Computed values

formula & symmetry & system & functional & remark & result & expt. \\
\hline
cadmium titanate & R3c & - & r²SCAN & - & theoretical minimum direct energy gap 3.07 eV & CdTiO3 (Pnma): band gap = 2.8 eV (powder, diffuse reflectance) \\
Cs$_2$SiO$_2$Te & Cmc2$_1$ & temperature: 300 & Boltzmann equation in PET-MAD, on a structure that the potential relaxed and DFT didn't & - & average lattice thermal conductivity at 300 K from the Boltzmann transport equation with a machine-learned potential 0.58 W/(m K); BTE-calculated κ$_{latt}$ in the direction of easiest heat flow at 300 K (ML interatomic potential) 0.87 W/(m K); lattice thermal conductivity along the least conductive direction at 300 K (BTE, machine-learned potential) 0.39 W/(m K); max/min LTC anisotropy at 300 K (MLIP-BTE) 2.23; κ$_L$,avg (300 K, isotopically pure, BTE, MLIP) 0.58 W/(m K); mean frequency-normalised phonon linewidth at 300 K from MLIP-based Boltzmann transport 6.2 % & - \\
Au$_8$PbSi & P$\bar{4}$2m & compare: mixture & BEEF-vdW against the same mixture & relaxed again to a volume 8% larger than its try's & formation energy from competing phases (BEEF-vdW) 150 meV/atom & - \\
ZrGa$_2$ & Imma & - & PBEsol & - & theoretical E$_g$ 0.00 eV & - \\
Sr$_2$TaTcO$_6$ & Fm$\bar{3}$m & - & r²SCAN & - & smallest principal value of ħω_p 3.10 eV; solar absorptivity of a planar surface 69 %; plasmonic FOM (−Re ε/Im ε) at 633 nm 0.00; reflectance (633 nm) 10 % & - \\
BaDyS$_2$ & Fd$\bar{3}$m & - & PBEsol & 4f levels left out & theoretical E$_g$ 0.00 eV & - \\
Na4GeO4 & P-1 & - & r²SCAN & - & theoretical E$_g$ 3.58 eV & - \\
Mg3Pd4Sb4 & P-43m & - & PBEsol & - & magnetic moment 0.00 μB/atom & - \\